Computed values

| Formula | Symmetry | Case | Method | Remark | Result | observed |
|---|---|---|---|---|---|---|
| tetragonal AgZr4 | I4/mmm | - | BLYP | - | E_f -0.06 eV per atom | - |
| monoclinic CuIr2Ba | Cm | - | HISS | - | mean density of states in a window of roughly ±0.4 eV centred on E_F 0.592 states/eV per atom | - |
| tetragonal GaIn2P3 | I-4m2 | at 4 GPa | GGA-PBEsol | - | calculated bandgap 1.02 eV | - |
| tetragonal Ru7PdSi4 | I-42m | on the lattice of PdPt7Si4 | GGA-PBEsol | without LO-TO splitting | ω_max(Γ) 363 cm⁻¹ | - |
| rhombohedral GaIn3Mg2O8 | R-3m | - | GGA-PBEsol | - | bulk elastic modulus 146 GPa | - |
| CsCl-type iron monosilicide | - | at 6 GPa | HSE | - | calculated bandgap 0.00 eV | FeSi (B20 cubic chiral, P213) at ambient pressure: band gap = 0.06 eV (single crystal, electrical resistivity) |
| hexagonal Zn5Au | P-62m | at 10 GPa | GGA-PBEsol | - | V/N 13.3 Å³/atom | - |
| trigonal PbKCsF6 | P312 | - | CAM-B3LYP | - | calculated minimum direct band gap 9.017 eV | - |